{"formula": "ZnH2CdO2Cl2", "sg": "P3m1", "xc": "DD-RSH-CAM", "theoretical minimum direct energy gap [eV]": 5.837}
{"formula": "scheelite-type HfSiO4", "case": "biaxially strained by -1.2% in the (110) plane", "xc": "HSE12s", "theoretical minimum direct energy gap [eV]": 7.118}
{"formula": "Sn3CdSSe3", "sg": "R3m", "xc": "r2SCAN", "theoretical minimum direct energy gap [eV]": 0.449}
{"formula": "calcium magnesium selenide Ca2MgSe3", "sg": "P-3m1", "case": "same cell size and shape as Ca2MgS3", "xc": "SCAN", "theoretical minimum direct energy gap [eV]": 3.384}
{"formula": "Bi2Sb2SSeTe4", "sg": "Cm", "case": "under uniaxial strain of -1% in the [001] direction", "xc": "r2SCAN+D4", "theoretical minimum direct energy gap [eV]": 0.647}
{"formula": "Mg2OS", "sg": "Pmmn", "xc": "HSE06", "theoretical minimum direct energy gap [eV]": 4.372}
{"formula": "LiInS2", "sg": "R-3m", "xc": "HSE06", "theoretical minimum direct energy gap [eV]": 2.885, "measured": "LiInS2 (orthorhombic, Pna21): band gap 3.57 eV"}
{"formula": "potassium magnesium telluride K2MgTe2", "sg": "Ibam", "xc": "WC", "theoretical minimum direct energy gap [eV]": 2.335}
{"formula": "Be2Cd2STe3", "sg": "Pmm2", "case": "same cell size and shape as Be2Hg2STe3", "xc": "AM05", "theoretical minimum direct energy gap [eV]": 1.071}
{"formula": "MgGaScSe2Te2", "sg": "C2", "xc": "r2SCAN", "theoretical minimum direct energy gap [eV]": 1.462}
{"formula": "B2NP", "sg": "P-4m2", "xc": "HSE06", "theoretical minimum direct energy gap [eV]": 2.085, "direction-averaged hole mass mh (harmonic mean) [m0]": 0.320, "GH [GPa]": 226.3, "E_Hill [GPa]": 520.0, "elastic tensor component C11 [GPa]": 552.4, "elastic tensor component C12 [GPa]": 54.64}
{"formula": "magnesium gallium selenide MgGa2Se4", "sg": "P-42m", "case": "same cell size and shape as MgAl2Se4", "xc": "PBEsol", "theoretical minimum direct energy gap [eV]": 1.266, "measured": "unstrained MgGa2Se4 (defect chalcopyrite-like, tetragonal, I-4): band gap 2.96 eV (powder, 300 K, UV-Vis-NIR diffuse reflectance)"}
{"formula": "gold vanadium telluride Au3VTe4", "sg": "P-43m", "case": "same cell size and shape as Ag3VTe4", "xc": "HSE06", "theoretical minimum direct energy gap [eV]": 1.275}
{"formula": "BaC2", "sg": "C2/c", "xc": "rSCAN", "theoretical minimum direct energy gap [eV]": 2.375}
{"formula": "CoIr3Sb4Te4", "sg": "R3", "case": "biaxially strained by +1.2% in the (0001) plane", "xc": "HSE06", "theoretical minimum direct energy gap [eV]": 1.397, "strain-induced change in total energy [meV/atom]": 4.925, "avg. in-plane stress (+ = tension) [GPa]": 2.983}
{"formula": "calcite (CaCO3)", "case": "under an applied pressure of 8 GPa", "xc": "HSE06", "theoretical minimum direct energy gap [eV]": 7.392}